According to r2SCAN meta-GGA, intermetallic FeCo₂Ni₂Pt in Amm2 (Amm2 order with 50% unlike pairs) has an atomic volume of 11.8 Å³/atom.
At the MACE-MPA-0 (machine-learned potential) level, Zr5Se3S in Cm shows an atomic volume of 22.0 Å³/atom.
According to rev-vdW-DF2, Sn₃S₄Te₂ in P3m1 (+2% biaxial strain in the (0001) plane) has an atomic volume of 26.2 Å³/atom.
At the r2SCAN meta-GGA level, intermetallic Pd₈Cd in I4/mmm shows an atomic volume of 15.4 Å³/atom.
At the DFT (PBEsol) level, Zr3Pt2NiSi3 in P3m1 shows an atomic volume of 17.8 Å³/atom.
According to PET-OMat-S (machine-learned potential), tetragonal zircon BiVO4 in I41/amd (-1.2% biaxial strain in the (001) plane) has an atomic volume of 14.6 Å³/atom. Experiment gives unstrained BiVO4 (I41/amd) a volume of 14.63 Å³/atom (diffraction).
At the DFT (PBEsol) level, Ge₃SbO₄F₃ in P1 shows an atomic volume of 16.6 Å³/atom.
At the rMS-RPBEl level, zincblende SiGe shows an atomic volume of 21.6 Å³/atom.
According to SevenNet-0 (machine-learned potential), intermetallic YZnAl in P6₃/mmc (-3.6% biaxial strain in the (0001) plane) has an atomic volume of 20.5 Å³/atom.
At the MACE-MPA-0 (machine-learned potential) level, 4H-germanium carbide (-4.5% uniaxial strain along [0001]) shows an atomic volume of 12.0 Å³/atom.
At the r2SCAN meta-GGA level, intermetallic Fe₃Co₂Ni in P3̄m1 shows an atomic volume of 11.4 Å³/atom.
According to r2SCAN meta-GGA, intermetallic VIrCoGa in F4̄3m has an atomic volume of 13.1 Å³/atom.
At the PET-OMat-S+D3(BJ) (machine-learned potential) level, C₁₇Fe₅PdO₁₆ in P1̄ shows an atomic volume of 15.1 Å³/atom.
According to MS-PBEl, Sr2In6Sn in P-3m1 has an atomic volume of 29.0 Å³/atom.
According to DFT (PBEsol), Mn₃S₂Te in P6₃mc has an atomic volume of 23.8 Å³/atom.
According to r2SCAN meta-GGA, In₃GaTe₃Se in Cm has an atomic volume of 28.0 Å³/atom.